{"compound": "As2 La3 N3 O8", "space_group": "P1", "method": "r2SCAN+rVV10", "calculated minimum vertical gap between the valence and conduction bands [eV]": 4.12}
{"compound": "Ca1 In2 Te4", "space_group": "I422", "method": "HSE06", "calculated minimum vertical gap between the valence and conduction bands [eV]": 1.65, "calculated energy gap including spin-orbit interaction [eV]": 1.19}
{"compound": "I3 P1 Zn3", "space_group": "Pm", "method": "HSE06", "calculated minimum vertical gap between the valence and conduction bands [eV]": 3.07}
{"compound": "Au2 Cs1 P1 S4", "space_group": "I222", "method": "r2SCAN+rVV10", "calculated minimum vertical gap between the valence and conduction bands [eV]": 2.10}
{"compound": "Li2CaHfO4", "space_group": "I-4m2", "method": "HSE06", "calculated minimum vertical gap between the valence and conduction bands [eV]": 5.76, "calculated energy gap including spin-orbit interaction [eV]": 5.57}
{"compound": "Ge2 Li1 N3", "space_group": "Cmc2_1", "method": "PBEsol", "calculated minimum vertical gap between the valence and conduction bands [eV]": 2.89, "measured": "band gap = 4.16 eV"}
{"compound": "Mg1 O6 Zn5", "space_group": "P31m", "method": "HSE06", "calculated minimum vertical gap between the valence and conduction bands [eV]": 2.94}
{"compound": "Ga2 Mg1 Te4", "space_group": "I-42m", "method": "HSE06", "calculated minimum vertical gap between the valence and conduction bands [eV]": 1.37}
{"compound": "Ca1 H3 K1", "space_group": "Pnma", "method": "HSE06", "calculated minimum vertical gap between the valence and conduction bands [eV]": 4.52}
{"compound": "KAgI2", "space_group": "I4/mcm", "method": "HSE06", "calculated minimum vertical gap between the valence and conduction bands [eV]": 3.68, "calculated energy gap including spin-orbit interaction [eV]": 3.38}
{"compound": "Al1 Cs3 Ge2 O7", "space_group": "C2/c", "method": "HSE06", "calculated minimum vertical gap between the valence and conduction bands [eV]": 5.42}
{"compound": "Cl1 Nb1 O4", "space_group": "C2", "method": "r2SCAN+rVV10", "calculated minimum vertical gap between the valence and conduction bands [eV]": 2.07}